DFT results

[GGA-PBEsol] BeS2 [Cccm, No. 66], +4.5% biaxial (001) strain at constant perpendicular cell length (remark: doubtful): ⟨ε∞⟩ = 8.298, n_avg (long-wavelength limit, mean over directions) = 2.881
[GGA-PBEsol] zinc blende cadmium(II) sulfide, biaxial ε∥ = +0.75%, (111) plane (remark: doubtful): ⟨ε∞⟩ = 6.505, n_avg (long-wavelength limit, mean over directions) = 2.550; vs observed: unstrained CdS (hawleyite, F-43m): refractive index 2.5 (at 589 nm); unstrained CdS (zincblende, F-43m): electronic permittivity 5.27
[GGA-PBEsol] CsCaBr3 [P63/mmc]: ⟨ε∞⟩ = 3.055, n_avg (long-wavelength limit, mean over directions) = 1.748, linear birefringence (e-ray index minus o-ray index) = 0.015
[GGA-PBE] cubic zinc monoselenide (remark: doubtful): ⟨ε∞⟩ = 7.423, n_avg (long-wavelength limit, mean over directions) = 2.725; vs observed: electronic permittivity 5.9 (cubic), refractive index 2.4462 (polycrystal, at 2000 nm, 293 K)
[DFT-LDA] CdZnSSe [P3m1, No. 156], same cell size and shape as MgZnSSe (remark: doubtful): ⟨ε∞⟩ = 7.096, n_avg (long-wavelength limit, mean over directions) = 2.664
[GGA-PBEsol] TiSiC2 [P3m1, No. 156], biaxial ε∥ = -1%, (0001) plane (remark: doubtful): ⟨ε∞⟩ = 12.96, n_avg (long-wavelength limit, mean over directions) = 3.600
[GGA-PBE] ScSnSe2I [I-4m2, No. 119], uniaxial [001] strain of +1% (remark: doubtful): ⟨ε∞⟩ = 11.62, n_avg (long-wavelength limit, mean over directions) = 3.409
[PBE+D3(BJ)] LiAgF2 [R-3m, No. 166]: ⟨ε∞⟩ = 3.779, n_avg (long-wavelength limit, mean over directions) = 1.944, linear birefringence (e-ray index minus o-ray index) = -0.250
[GGA-PBEsol] anti-Ruddlesden-Popper Sr4Sb2O [I4/mmm], +2.25% shear strain between [100] and [001] (remark: doubtful): ⟨ε∞⟩ = 9.689, n_avg (long-wavelength limit, mean over directions) = 3.113
[GGA-PBEsol] vacancy-ordered double perovskite rubidium hexabromostannate(IV) [Fm-3m, No. 225], under 1 GPa (remark: doubtful): ⟨ε∞⟩ = 3.929, n_avg (long-wavelength limit, mean over directions) = 1.982
[DFT-LDA] MgCdZn2O4 [Pmm2], -2% biaxial strain in the (100) plane (remark: doubtful): ⟨ε∞⟩ = 5.150, n_avg (long-wavelength limit, mean over directions) = 2.269
[GGA-PBE] Mg2ZnO3 [P-3m1, No. 164], biaxial ε∥ = -0.8%, (0001) plane: ⟨ε∞⟩ = 3.705, n_avg (long-wavelength limit, mean over directions) = 1.925, linear birefringence (e-ray index minus o-ray index) = -0.010
[r²SCAN] InGa3Al2N6 [P-4m2], +3% biaxial strain in the (001) plane: ⟨ε∞⟩ = 5.673
[GGA-PBEsol] Mg2CdZnS4 [C2/m, No. 12] (remark: doubtful): ⟨ε∞⟩ = 7.139, n_avg (long-wavelength limit, mean over directions) = 2.672
[DFT-LDA] lithium metaborate [I-42d, No. 122], uniaxial [001] strain of -1.5%: ⟨ε∞⟩ = 2.967, n_avg (long-wavelength limit, mean over directions) = 1.722, linear birefringence (e-ray index minus o-ray index) = 0.015
[GGA-PBEsol] Na2Be3S4 [P-6m2, No. 187], biaxial ε∥ = -1.2%, (0001) plane: ⟨ε∞⟩ = 3.867, n_avg (long-wavelength limit, mean over directions) = 1.966, linear birefringence (e-ray index minus o-ray index) = -0.342
[GGA-PBE] TiSi2C3 [I-4m2, No. 119], biaxial ε∥ = -2%, (001) plane (remark: doubtful): ⟨ε∞⟩ = 10.83
[RPBE] NaGe2N3 [Cmc21, No. 36]: ⟨ε∞⟩ = 5.055, n_avg (long-wavelength limit, mean over directions) = 2.248
[GGA-PBE] Cs2AgAlF6 [Fm-3m, No. 225]: ⟨ε∞⟩ = 2.557, n_avg (long-wavelength limit, mean over directions) = 1.599, linear birefringence (e-ray index minus o-ray index) = 0.000
[GGA-PBEsol] MgCdSe2 [P3m1, No. 156] (remark: doubtful): ⟨ε∞⟩ = 5.942, n_avg (long-wavelength limit, mean over directions) = 2.438
[GGA-PBE] In2BAlN4 [Cm] (remark: doubtful): ⟨ε∞⟩ = 8.373, n_avg (long-wavelength limit, mean over directions) = 2.894
[r2SCAN+D3(BJ)-ATM] HfSn3O8 [C222, No. 21], same cell size and shape as HfTi3O8: ⟨ε∞⟩ = 3.548, n_avg (long-wavelength limit, mean over directions) = 1.884
[GGA-PBEsol] Ga2AlPAs2 [P3m1, No. 156] (remark: doubtful): ⟨ε∞⟩ = 11.39, n_avg (long-wavelength limit, mean over directions) = 3.375
[r2SCAN+D3(BJ)-ATM] Ga2Al2PAs3 [P-4m2, No. 115], biaxial ε∥ = +1%, (001) plane: ⟨ε∞⟩ = 9.445, n_avg (long-wavelength limit, mean over directions) = 3.073